DFT results

beta-AgI (space group P63mc)
functional: PBE
static dielectric constant ε0: 7
experimental value: static permittivity 7 (β, wurtzite)

Pb2TiMoO6 (space group Fm-3m)
functional: PBE
D(E) averaged from about 0.2 eV below to about 0.2 eV above EF: 0.389 states/eV per atom
spin polarization around the Fermi energy: 17.35 %

NiAl2 (space group I4/mmm), +6.75% shear strain between [001] and [100]
functional: PBEsol
remark: without LO-TO splitting
ω_max(Γ): 451 cm^-1

HfZr3N4 (space group C2/m, no. 12), uniaxial strain ε = +0.8% along [010]
functional: SevenNet-0 (machine-learned potential)
volume: 12 Å³/atom

SnGeO4 (space group Cmmm, no. 65), uniaxial strain ε = +1.5% along [001]
functional: HSEsol
computed E_gap: 2.6 eV

Pb4C3Ge (space group P-4m2, no. 115), -3% biaxial strain parallel to (001)
functional: PBEsol
volume: 21 Å³/atom

SnBi2Te4 (space group Fmmm, no. 69)
functional: GFN1-xTB (tight binding)
relative energy vs. I-4m2 ordering: 16.18 meV/atom

InGaP2 (space group P3m1, no. 156)
functional: MACE-MPA-0+D3(BJ) (machine-learned potential)
remark: without LO-TO splitting
ω_max(Γ): 351 cm^-1
experimental value: InGaP2 (alloy, F-43m): highest zone-centre phonon 372 cm⁻¹ (infrared transmission)

PtAgPb (space group Imma)
functional: LDA
D(E) averaged from about 0.2 eV below to about 0.2 eV above EF: 0.646 states/eV per atom

SnSi3 (space group R3m, no. 160), +1.5% biaxial strain parallel to (0001)
functional: GFN1-xTB (tight binding)
volume: 25 Å³/atom

V4OsSb2 (space group I4/mcm, no. 140)
functional: PBE
volume: 17 Å³/atom

HAlO2 (space group Pmn21, no. 31)
functional: PBE
remark: doubtful
hole conductivity effective mass (directional harmonic mean): 1.162 m_e

Cs2Pb2I3Br3 (space group Pmm2, no. 25)
functional: HSE06@PBE
computed E_gap: 1.9 eV
experimental value: Cs2Pb2I3Br3 (alloy, Pnma): band gap 2.17 eV (film, 295 K, optical absorption)

InBN2 (space group P-6m2, no. 187)
functional: rev-vdW-DF2
formation energy per atom: 1.0 eV/atom

trigonal selenium (space group P3221, no. 154), -2.25% strain along the [11-20] axis, no transverse cell relaxation
functional: GLLB-SC
conduction-band effective mass: 0.21 m_e

LiBiHf2O6 (space group C2/m, no. 12), -0.8% biaxial strain parallel to (001)
functional: MACE-MPA-0+D3(BJ) (machine-learned potential)
volume: 15 Å³/atom

PbHg2STe2 (space group P3m1, no. 156)
functional: LDA
computed E_gap: 0.0 eV

InAlP2 (space group P3m1)
functional: GW (G0W0@PBE)
computed E_gap: 2.1 eV
experimental value: Al0.5In0.5P (alloy, F-43m): smallest direct gap 2.69 eV (film, 5 K)

HfZrS4, freestanding sheet
functional: r²SCAN
E_vac − E_CBM: 5.2 eV

Pb2HgB2O6 (space group R-3m)
functional: r²SCAN
formation energy per atom: -1.7 eV/atom

hafnium nitride (space group P63/mmc, no. 194)
functional: PBEsol
formation energy per atom: -1.5 eV/atom
experimental value: HfN (cubic, Fm-3m): formation enthalpy -1.913 eV/atom

Ti3Co3GeSi2 (space group P-62m), -1% uniaxial strain along [1-100]
functional: PBE
mean strain normal to the load axis: 0.295 %

Ga3Al3NAs5 (space group Pmm2, no. 25), -1.6% biaxial strain parallel to (001)
functional: PBE
remark: doubtful
conduction-band effective mass: 0.07 m_e

In2SeS (space group P-6m2, no. 187)
functional: LDA
elastic stiffness c13: 18.30 GPa
elastic stiffness c33: 49.01 GPa
elastic stiffness c44: 11.92 GPa
isotropic Poisson ratio (VRH): 0.284